Calculated properties

At the rSCAN level, a neutral Hf-on-Ge antisite defect (Hf$_\text{Ge}$) (6-fold site) in HfGe$_3$Si$_2$N$_8$ in C2/m, monoclinic (28-atom supercell) shows a calculated widest gap near the Fermi level of 1.126 eV and a calculated gap between filled and empty levels of 1.126 eV. According to HISS+SOC, Ta-site Bi (Bi$_\text{Ta}$) in tantalum oxide (Ta$_2$O$_5$) in Cmmm, orthorhombic (12.5% Bi-doped) has a calculated widest gap near the Fermi level of 3.879 eV and a calculated gap between filled and empty levels of 3.879 eV. Experiment gives undoped Ta2O5 (phase not stated) a band gap of 4.2 eV (300 K). At the r2SCAN level, Lu-site Rh (Rh$_\text{Lu}$) in lutetium vanadium oxide (LuVO$_4$) in C2/c, monoclinic (1/4 substitution) shows a calculated widest gap near the Fermi level of 0.674 eV and a calculated gap between filled and empty levels of 0.674 eV. Experimentally, LuVO4 (I41/amd) has an optical gap of 3.76 eV (at an unstated temperature, by optical absorption, on a single crystal). According to LDA, a neutral Be-on-Te antisite defect (Be$_\text{Te}$) in ZnBeSeTe in Pmm2, orthorhombic (32-atom supercell) has a calculated widest gap near the Fermi level of 0.960 eV and a calculated gap between filled and empty levels of 0.960 eV. At the r2SCAN level, GaBNP in P3m1, trigonal shows a calculated widest gap near the Fermi level of 0.731 eV and a calculated gap between filled and empty levels of 0.731 eV. At the HSE06 level, Pt-site Te (Te$_\text{Pt}$) in 1T-PtS$_2$ (1/9 substitution) (remark: doubtful) shows a calculated widest gap near the Fermi level of 0.458 eV. As measured, undoped PtS2 (P-3m1) has a band gap of 0.95 eV (layer-type structure). According to HSE06, Zn-site Li (Li$_\text{Zn}$) (4-fold site) in zinc vanadium oxide (Zn$_2$VO$_4$) in Imma, orthorhombic (1/8 substitution) (remark: doubtful) has a calculated widest gap near the Fermi level of 1.169 eV. According to B3LYP, Ca2Nb2O7 in Fd-3m has a calculated widest gap near the Fermi level of 3.247 eV and a calculated gap between filled and empty levels of 3.247 eV. Experiment gives Ca2Nb2O7 (phase not stated) a band gap of 4.3 eV (powder). At the r2SCAN+rVV10 level, O-site Ge (Ge$_\text{O}$) in yttrium vanadium oxide (YVO$_4$) in I4$_1$/amd, tetragonal (1/24 substitution) (remark: doubtful) shows a calculated widest gap near the Fermi level of 1.816 eV. When undoped YVO4 (I41/amd) is measured, the band gap is 3.5 eV (host of activated phosphor). According to SCAN0, intermetallic Hf$_3$Au$_2$Al in Fd$\bar{3}$m, cubic (remark: doubtful) has a calculated widest gap near the Fermi level of 0.523 eV and a calculated gap between filled and empty levels of 0.523 eV. At the HSE06 level, a neutral Li-on-Y antisite defect (Li$_\text{Y}$) in lithium yttrium scandium selenide (Li$_2$YScSe$_4$) in P2/m, monoclinic (32-atom supercell) shows a calculated widest gap near the Fermi level of 2.230 eV and a calculated gap between filled and empty levels of 0.000 eV. According to r2SCAN+rVV10, F-site Br (Br$_\text{F}$) in FeKFCl$_2$ in P4/mmm, tetragonal (1/6 substitution) has a calculated widest gap near the Fermi level of 1.496 eV and a calculated gap between filled and empty levels of 1.197 eV. At the HSE06 level, Te-site I (I$_\text{Te}$) in Na$_3$TeF in Pm$\bar{3}$m, cubic (1/8 substitution) shows a calculated widest gap near the Fermi level of 2.832 eV and a calculated gap between filled and empty levels of 0.000 eV. At the HSE06 level, rubidium gallium fluoride (RbGaF$_3$) in P1, triclinic shows a calculated widest gap near the Fermi level of 6.091 eV and a calculated gap between filled and empty levels of 6.091 eV. At the r2SCAN50 level, calcite-type FeBO3 in R-3c shows a calculated widest gap near the Fermi level of 8.485 eV, a calculated gap between filled and empty levels of 8.485 eV and a largest spin moment on one atom of 4.452 μB. Experiment gives FeBO3 (R-3c) an ordered moment of 4.7 μB (for Fe, at 77 K). At the HSE06+SOC level, Y-site vanadium in calcium yttrium oxide (CaY$_2$O$_4$) in Fd$\bar{3}$m, cubic (1/16 substitution) (remark: doubtful) shows a calculated widest gap near the Fermi level of 3.362 eV. At the DD-RSH-CAM level, sodium cadmium tin chloride (Na$_2$CdSnCl$_6$) in R3, rhombohedral shows a calculated widest gap near the Fermi level of 5.013 eV and a calculated gap between filled and empty levels of 5.013 eV. At the HSE06+D3(BJ) level, a neutral vacancy on the Ga sublattice (V$_\text{Ga}$) (next to 1 In and 3 Se) in GaInSeTe in R3m, rhombohedral (32-atom supercell) shows a calculated widest gap near the Fermi level of 0.362 eV. According to LDA, Cd substituting for In in TlSe-type KInS2 in I4/mcm (1 in 8) has a calculated widest gap near the Fermi level of 1.933 eV and a calculated gap between filled and empty levels of 0.000 eV. At the HSE06 level, Cd$_2$SSe in P$\bar{4}$m2, tetragonal shows a calculated widest gap near the Fermi level of 1.699 eV and a calculated gap between filled and empty levels of 1.699 eV. At the HSE06 level, Sb substituting for As (site 1 of 4) in InGa3P2As2 in R3m (1 in 12) shows a calculated widest gap near the Fermi level of 1.003 eV and a calculated gap between filled and empty levels of 1.003 eV. At the HSE06 level, O-site Se (Se$_\text{O}$) (site 1 of 2) in hexagonal TiBaO$_3$ (1/18 substitution) shows a calculated widest gap near the Fermi level of 1.794 eV and a calculated gap between filled and empty levels of 1.794 eV. When undoped TiBaO3 (P4mm) is measured, the band gap is 3.05 eV (approximate value). According to PBEsol+U, rubidium nickel arsenide (Rb$_2$NiAs$_2$) in C2/c, monoclinic has a calculated widest gap near the Fermi level of 0.993 eV and a calculated gap between filled and empty levels of 0.993 eV. According to r2SCAN+SOC, Ga6P5Sb in Cm has a calculated widest gap near the Fermi level of 0.709 eV and a calculated gap between filled and empty levels of 0.709 eV. At the RS-DDH level, In5AlP5As in Pm shows a calculated widest gap near the Fermi level of 1.339 eV and a calculated gap between filled and empty levels of 1.339 eV. According to GW (G0W0@r2SCAN), Ca$_4$Te$_3$Se in Pm$\bar{3}$m, cubic has a calculated widest gap near the Fermi level of 3.045 eV and a calculated gap between filled and empty levels of 3.045 eV. According to LDA, Te-site Br (Br$_\text{Te}$) (site 1 of 6) in cadmium zinc telluride (CdZn$_2$Te$_3$) in P3m1, trigonal (1/18 substitution) has a calculated widest gap near the Fermi level of 0.373 eV and a calculated gap between filled and empty levels of 0.000 eV. At the HSE06 level, lanthanum titanium niobium oxide (LaTiNbO$_6$) in C2, monoclinic shows a calculated widest gap near the Fermi level of 5.009 eV and a calculated gap between filled and empty levels of 5.009 eV. At the HSE06 level, Pb substituting for As in CsKAs2P in Fmmm (1 in 12) shows a calculated widest gap near the Fermi level of 0.274 eV, a calculated gap between filled and empty levels of 0.274 eV, a net spin moment of the cell of 1 μB and a largest spin moment on one atom of 0.130 μB. According to B3LYP, Zn$_2$Cd$_3$S$_2$Se$_3$ in Cm, monoclinic has a calculated widest gap near the Fermi level of 1.929 eV and a calculated gap between filled and empty levels of 1.929 eV. At the HSE06 level, a neutral P-on-As antisite defect (P$_\text{As}$) in In$_3$PAsSb in P$\bar{4}$m2, tetragonal (24-atom supercell) shows a calculated widest gap near the Fermi level of 0.350 eV and a calculated gap between filled and empty levels of 0.350 eV. At the HSEsol level, 24R-SiC shows a calculated widest gap near the Fermi level of 2.550 eV and a calculated gap between filled and empty levels of 2.550 eV. As measured, SiC (R3m) has a band gap of 2.73 eV (24-layer polytype, the lowest indirect exciton gap, at an unstated temperature).